Q: What does PBE give for Ga1 In1 O3 in Cm?
A: The V/N is 12.5 Å^3/atom.
In experiments on Ga1 In1 O3 (P63/mmc), the volume is 11.42 Å³/atom (diffraction).

Q: What does PET-MAD-S 1.6 (machine-learned potential) give for Ag2 In1 Sn1 in Cmmm ((010) biaxial strain, ε = -2%)?
A: The V/N is 20.4 Å^3/atom.

Task: estimate the vdW-DF-C09 result for Ca3BiTaO7 in I4mm.
Answer: V/N 15.9 Å^3/atom

Q: What does GFN1-xTB (tight binding) give for Co2Ni3Si10 in R-3m (-0.8% biaxial strain in the (0001) plane)?
A: The V/N is 14.3 Å^3/atom.

Task: estimate the PBEsol result for TiFeO4 in C222 (-0.75% uniaxial strain along [110]).
Answer: V/N 10.8 Å^3/atom

Task: estimate the PET-OMAD-S (machine-learned potential) result for ordered Sc0.5In0.25Al0.25N in P4/mmm (uniaxial strain ε = -1.5% along [001]).
Answer: V/N 10.9 Å^3/atom

Q: What does PBEsol give for HfTiO4 in Cmmm?
A: The V/N is 11.3 Å^3/atom.

Q: What does PET-OMat-S (machine-learned potential) give for ordered Sc0.75In0.25N in Cmmm ((001) biaxial strain, ε = -1.2%)?
A: The V/N is 11.7 Å^3/atom.

Q: What does PBE give for ScCu4In3O8 in C2/m (-0.8% biaxial strain in the (001) plane)?
A: The V/N is 13.8 Å^3/atom.

Task: estimate the PET-MAD-S 1.6 (machine-learned potential) result for calcium hydride (CaH2) in Fm-3m.
Answer: V/N 13.0 Å^3/atom
As measured, CaH2 (Pnma) has a volume of 11.98 Å³/atom (diffraction).

Task: estimate the rev-vdW-DF2 result for Au1 F2 H2 Sc1 in R3m.
Answer: V/N 13.6 Å^3/atom

Task: estimate the LDA result for ordered Ge0.5Si0.5O2 in C2.
Answer: V/N 14.3 Å^3/atom